{"compound": "TiSi3C4", "space_group": "P3m1, No. 156", "method": "PET-OMAD-S+D3(BJ) (machine-learned potential)", "shear modulus (VRH average) [GPa]": 110.2, "Young's modulus (Voigt–Reuss–Hill average) [GPa]": 279.7, "elastic tensor component C11 [GPa]": 402.7, "elastic tensor component C12 [GPa]": 109.9, "elastic tensor component C13 [GPa]": 92.20, "elastic tensor component C33 [GPa]": 419.6}
{"compound": "PtCoCu6", "space_group": "P4/mmm, No. 123", "method": "BLYP", "calculated electronic band gap [eV]": 0.00}
{"compound": "(11-20) ordered Mg0.5Zn0.5O surface", "space_group": "R-3m, No. 166", "system": "film 7.6 angstroms in thickness", "experiment": "Mg0.5Zn0.5O (alloy, P63mc): band gap = 4.5 eV (film)", "method": "HSE06", "calculated E_g^dir [eV]": 2.299}
{"compound": "CoPd", "space_group": "P-3m1", "system": "(10-10) surface, 6.8 Å film", "method": "r2SCAN", "remark": "doubtful: it includes the strain energy of another functional's geometry", "surface energy σ [J/m²]": 1.62}
{"compound": "(110) FeCoPtNi surface", "space_group": "P4mm, No. 99", "system": "film 5.5 angstroms in thickness", "method": "LDA", "remark": "doubtful", "magnetic moment [μB/atom]": 1.42}
{"compound": "ordered SrAl0.25In0.75Sn", "space_group": "P3m1, No. 156", "method": "r2SCAN", "calculated electronic band gap [eV]": 0.00}
{"compound": "W2Mo2SSe7", "space_group": "P3m1", "system": "neutral S-on-W antisite (next to 3 S and 3 Se), 36-atom cell, from the pure elements", "method": "PBE", "remark": "doubtful: it includes the strain energy of another functional's geometry", "defect formation enthalpy ΔH_f [eV]": 4.91}
{"compound": "B2 FeRh", "space_group": "Pm-3m", "system": "Au substituting for Rh, 1 in 16", "method": "PBEsol", "length of lattice vector a [Å]": 2.970, "average bond length at the dopant site (8 nearest neighbors) [Å]": 2.620, "relative change in volume per atom [%]": 0.738}
{"compound": "ordered Ti0.5Zr0.5S1.5Se0.5", "space_group": "P3m1, No. 156", "system": "vanadium dopant on a Zr site, substitution level 1/4", "method": "r2SCAN", "calculated gap between the highest occupied and lowest unoccupied levels [eV]": 0.000}
{"compound": "melonite (nickel ditelluride)", "system": "(11-20) slab, film 9.7 angstroms in thickness", "method": "PBE", "mean distance to the closest neighbouring atom [Å]": 2.507, "geometric slab thickness excluding atomic radii [Å]": 7.894, "shortest interatomic distance [Å]": 2.479}
{"compound": "ordered Hf0.25Zr0.5Ti0.25O2", "space_group": "Pm, No. 6", "system": "neutral vacancy on the O sublattice (site 5 of 8), supercell size: 24 atoms", "method": "r2SCAN", "calculated largest eigenvalue gap in the neighborhood of the Fermi level [eV]": 2.145, "calculated gap between the highest occupied and lowest unoccupied levels [eV]": 0.800}
{"compound": "MoTe4Br", "space_group": "P-1, No. 2", "method": "rVV10", "remark": "doubtful", "hole eff. mass (directional harmonic avg.) [mₑ]": 0.818}
{"compound": "Sb4SeS3I4", "space_group": "Pm", "method": "PBE+D3(BJ)", "volume [Å³/atom]": 29.3}
{"compound": "(10-10) MgZn5O6 surface", "space_group": "P31m, No. 157", "system": "film 14.6 angstroms in thickness", "method": "PBE+D3", "calculated E_g^dir [eV]": 1.418}
{"compound": "ordered HfS1.5Se0.5", "system": "neutral vacancy on the Hf sublattice (next to 5 S and 1 Se) in a sheet, supercell size: 36 atoms", "method": "HSE06", "remark": "doubtful", "CBM depth below vacuum [eV]": 4.72}
{"compound": "InGaAsBi", "space_group": "R3m, No. 160", "system": "neutral antisite Bi on the As sublattice, supercell size: 28 atoms", "method": "HSE06", "remark": "doubtful: the step to a band edge, which was taken from another method's bands, may not hold here", "calculated gap between the highest occupied and lowest unoccupied levels [eV]": 0.000}